{"formula": "PbGeO₃", "sg": "Cm", "case": "under uniaxial strain of -2% in the [100] direction", "xc": "DFT-PBE", "theoretical smallest direct gap [eV]": 0.998}
{"formula": "WZ InP", "xc": "GW (G₀W₀@PBE)", "theoretical smallest direct gap [eV]": 1.412, "experimental value": "InP (P63mc): band gap = 1.42 eV (nanostructure, 300 K, photoluminescence)"}
{"formula": "In₂Ge₂O₇", "sg": "Fd-3m", "case": "+2.4% biaxial strain parallel to (001)", "xc": "HSE06@PBE", "theoretical smallest direct gap [eV]": 2.565, "experimental value": "unstrained In2Ge2O7 (C2/m): band gap = 4.43 eV"}
{"formula": "2H-WSe₂", "sg": "P6₃/mmc", "xc": "PBE0", "theoretical smallest direct gap [eV]": 2.903, "experimental value": "smallest direct gap = 1.69 eV (0 K, reflectance of the A exciton)"}
{"formula": "rock-salt RbBr", "sg": "Fm-3m", "case": "-1% uniaxial strain along [001]", "xc": "PBE+D3(BJ)", "theoretical smallest direct gap [eV]": 4.373, "experimental value": "unstrained RbBr (rocksalt, Fm-3m): band gap = 7.4 eV"}
{"formula": "Sb₂Te₃", "case": "ultrathin sheet", "xc": "PBE+D3(BJ)", "theoretical smallest direct gap [eV]": 0.969}
{"formula": "V₄SrCs₂O₁₂", "sg": "P4/mmm", "case": "under uniaxial strain of +3% in the [001] direction", "xc": "DFT-PBEsol", "theoretical smallest direct gap [eV]": 2.551}
{"formula": "trigonal Te", "sg": "P3₁21", "case": "-1.5% biaxial strain parallel to (10-10)", "xc": "PBE+D3(BJ)", "remark": "doubtful: the gap is so narrow that the bands may be crossed or inverted", "theoretical smallest direct gap [eV]": 0.076, "experimental value": "unstrained Te (P3121): band gap = 0.34 eV (crystalline Te)"}
{"formula": "Hf₃CaBa₂O₉", "sg": "Amm2", "case": "under uniaxial strain of +2.4% in the [100] direction", "xc": "HSE06@PBE", "theoretical smallest direct gap [eV]": 5.579}
{"formula": "Zr₃S₂Se₄", "case": "ultrathin sheet, lattice fixed to that of Sn₃S₂Se₄", "xc": "DFT-PBEsol", "theoretical smallest direct gap [eV]": 0.851}
{"formula": "In4TeSe2S", "sg": "P3m1", "case": "-3.6% uniaxial strain along [1-100]", "xc": "PBE+D3(BJ)", "remark": "doubtful: the gap is so narrow that the bands may be crossed or inverted", "theoretical smallest direct gap [eV]": 0.029}
{"formula": "BiPS₄", "sg": "I-4", "xc": "GW (G₀W₀@PBE)", "theoretical smallest direct gap [eV]": 1.853}
{"formula": "Sc2Ge2S5", "sg": "P-3m1", "xc": "GLLB-SC", "theoretical smallest direct gap [eV]": 1.727}
{"formula": "Al₄P₃As", "sg": "Cm", "case": "+1.2% biaxial strain parallel to (001)", "xc": "DFT-PBE", "theoretical smallest direct gap [eV]": 1.704}
{"formula": "ZrSc₂PbO₆", "sg": "R32", "xc": "hybrid DFT (HSE06)", "theoretical smallest direct gap [eV]": 3.533}
{"formula": "YKS₂", "sg": "R-3m", "case": "under uniaxial strain of +3% in the [1-100] direction", "xc": "HSE06@PBE", "theoretical smallest direct gap [eV]": 4.162}
{"formula": "GaScO₃", "sg": "P6₃/mmc", "xc": "DFT-PBEsol", "theoretical smallest direct gap [eV]": 2.997}
{"formula": "In₆PAs₅", "sg": "Cm", "xc": "hybrid DFT (HSE06)", "theoretical smallest direct gap [eV]": 0.499}
{"formula": "cinnabar HgTe", "xc": "DFT-PBEsol", "theoretical smallest direct gap [eV]": 0.721, "experimental value": "HgTe (F-43m): band gap = 0 eV (a semimetal, at an unstated temperature)"}
{"formula": "AlScYN₃", "sg": "P3m1", "case": "+1.5% biaxial strain parallel to (0001)", "xc": "GW (G₀W₀@PBE)", "theoretical smallest direct gap [eV]": 2.373}
{"formula": "B3 AlAs", "xc": "DFT-PBE", "theoretical smallest direct gap [eV]": 1.981, "experimental value": "smallest direct gap = 2.9 eV (300 K)"}
{"formula": "AlBaBO₃F₂", "sg": "P-62c", "xc": "PBEsol0", "theoretical smallest direct gap [eV]": 9.068, "experimental value": "optical gap = 7.52 eV (UV absorption edge)"}
{"formula": "MgSiN₂", "sg": "R-3m", "xc": "DFT-PBEsol", "theoretical smallest direct gap [eV]": 5.136, "experimental value": "MgSiN2 (Pna21): smallest direct gap = 6.35 eV (film, optical transmittance)"}
{"formula": "GaLiO₂", "sg": "P4₁2₁2", "xc": "hybrid DFT (HSE06)", "theoretical smallest direct gap [eV]": 5.068, "experimental value": "GaLiO2 (orthorhombic, Pna21): band gap = 5.6 eV"}